Sc2HfN (Immm, no. 71) by r2SCAN -> formation energy -1.02 eV per atom
cubic BAs, uniaxial strain ε = +0.8% along [110] by PBEsol -> volume 13.6 Å³ per atom [observed: unstrained BAs (F-43m): volume = 13.63 Å³/atom (diffraction)]
LaAgO3 (R-3c, no. 167) by PBEsol -> volume 13.2 Å³ per atom
MgTaIrZn (F-43m) by MS2 -> volume 15.3 Å³ per atom